First-principles data

orthorhombic Pb2TeS (Ima2, No. 46) | GGA-PBE (remark: doubtful) | density of states within about 0.2 eV of the Fermi energy 0.144 states/eV per atom
Rb3TaO8 (I-42m) | r²SCAN | length of lattice vector a 7.102 Å | unit cell dimension c 7.969 Å | density ρ 4.671 g/cm³ | mean nearest-neighbor separation 1.878 Å; vs experiment: a = 7.062 Å (single crystal, 293 K, single-crystal X-ray diffraction)
rhombohedral magnesium metastannate (MgSnO3) (R32, No. 155), +1.2% [11-20] uniaxial strain | GLLB-SC | computed energy band gap 4.66 eV; vs experiment: MgSnO3 (phase not stated): optical gap = 3.38 eV (film, direct allowed, spray-deposited from 1:1 Mg:Sn solution, annealed at 500 C, Tauc plot)
tetragonal zirconium(IV) oxide (ZrO2) (P42/nmc, No. 137), +2.4% biaxial strain parallel to (001) | SevenNet-l3i5 (machine-learned potential) | cell volume per atom 12.2 Å³ per atom; vs experiment: unstrained ZrO2 (P42/nmc): volume = 11.16 Å³/atom (diffraction)
orthorhombic titanium tantalum niobium silicide TiTa2NbSi8 (Pmm2, No. 25) | PW91 | density of states within about 0.4 eV of the Fermi energy 0.430 states/eV per atom
α-tungsten silicide | MS2 | formation energy per atom -0.21 eV/atom; vs experiment: formation enthalpy = -92 kJ/mol, or -0.318 eV/atom (MoSi2-type, C11b, 298 K)
rhombohedral cadmium zinc tin oxide CdZnSn2O6 (R3, No. 146), -1.5% [11-20] uniaxial strain | r²SCAN | cell volume per atom 12.2 Å³ per atom
cubic yttrium thallium zinc phosphide Y3TlZnP4 (P-43m, No. 215), (001) biaxial strain, ε_∥ = +1.6%, ε_⊥ = 0 | GGA-PBE (remark: without LO-TO splitting) | highest optical phonon frequency at Γ 289 cm⁻¹
tetragonal potassium bismuth oxide KBiO2 (P4mm, No. 99) | revPBE+D3(BJ) | formation energy per atom -1.21 eV/atom
trigonal MoZrCN (P-3m1, No. 164), +3% biaxial strain parallel to (0001) | PW91 | density of states within about 0.2 eV of the Fermi energy 0.606 states/eV per atom
orthorhombic niobium tungsten vanadium oxide NbWV2O8 (Cmm2, No. 35), without spin polarization | GGA-PBE | computed energy band gap 0.00 eV
hexagonal indium gallium telluride InGaTe2 (P-6m2, No. 187), +0.8% biaxial strain parallel to (0001) | PBE+D3(BJ) | out-of-plane strain normal to (0001) -0.460 %
rhombohedral Mn2SSe (R-3m, No. 166), (0001) biaxial strain, ε_∥ = +4.5%, ε_⊥ = 0 | r²SCAN | maximum spin magnetic moment on a single atom 4.415 μ_B | strain energy 38.61 meV atom⁻¹ | mean in-plane stress σ_∥ (positive = tensile) 6.992 GPa
tetragonal silver cobaltite (AgCoO2) (P4/mmm, No. 123), at 16 gigapascals | LDA (remark: not the ground state) | magnetization M 0.77 μ_B/atom
TiSiO4 (P-3m1), on the lattice of GeSiO4 | PBEsol+U (remark: doubtful) | electron effective mass 1.21 mₑ
monoclinic Mn-Fe-Pt-Pd compound MnFe4Pt2Pd3 (Pm, No. 6) | r²SCAN | magnetization M 1.85 μ_B/atom